crystal	space group	system	method	remark	result	measured
TaMoCo4Al2	P4/mmm	-0.75% biaxial strain in the (001) plane	PBEsol+DMFT	-	computed band-gap energy 0.00 eV	-
C22H18N2O2S4	P21/c, #14	pressure: 2 GPa	rVV10	-	atomic volume 9.7 Å^3/atom	C22H18N2O2S4 (P21/c) at ambient pressure: volume 11.51 Å³/atom (298 K, diffraction)
HfSn4S4Se6	P3m1	-	LDA	-	heat of formation -0.62 eV/atom	-
NiGaSe2 (nickel gallium selenide)	Pmn21, #31	-	SOGGA	doubtful: it includes the strain energy of another functional's geometry	relative energy vs. I-42d ordering 19.41 meV per atom	-
intermetallic Ni6Cu2SnPb11	Pm, #6	-	MACE-MPA-0 (machine-learned potential)	-	atomic volume 22.4 Å^3/atom	-
Si3H12AlN	R3m	-	LDA	doubtful: it includes the strain energy of another functional's geometry	heat of formation -0.20 eV/atom	-
V6CuTeSe	P-6, #174	fixed Ti6CuTeSe cell	PBEsol	-	density of electronic states g(E) within roughly 0.2 eV on either side of the Fermi level 1.015 states/eV per atom	-
Fe2PtPd4Ni5	Pm	-	MACE-MPA-0 (machine-learned potential)	-	heat of formation -0.04 eV/atom	-
intermetallic Lu3PdNi2	P4/mmm, #123	-	MACE-MPA-0 (machine-learned potential)	without LO-TO splitting	top zone-centre optical mode 123 cm⁻¹	-
Hf2InGe	P4/mmm	-	MS1	-	reflectance at 589 nm 65.29 %; refractive index at 589 nm 3.092; extinction coefficient κ (λ = 589 nm) 4.346; refractive index at 193 nm 1.527; extinction coefficient κ (λ = 193 nm) 2.586	-
Zr2InN	P63/mmc	+1% uniaxial strain along [0001]	r2SCAN+SOC	-	atomic volume 17.5 Å^3/atom	-
body-centered cubic vanadium metal	-	uniaxial strain ∥ [111]: +1.5%	LDA	-	density of electronic states g(E) within roughly 0.2 eV on either side of the Fermi level 1.716 states/eV per atom; average electron speed at the Fermi level 4.126 10⁵ m/s; elastic strain energy 0.338 meV per atom; axial stress under uniaxial loading (tensile positive) 0.804 GPa	-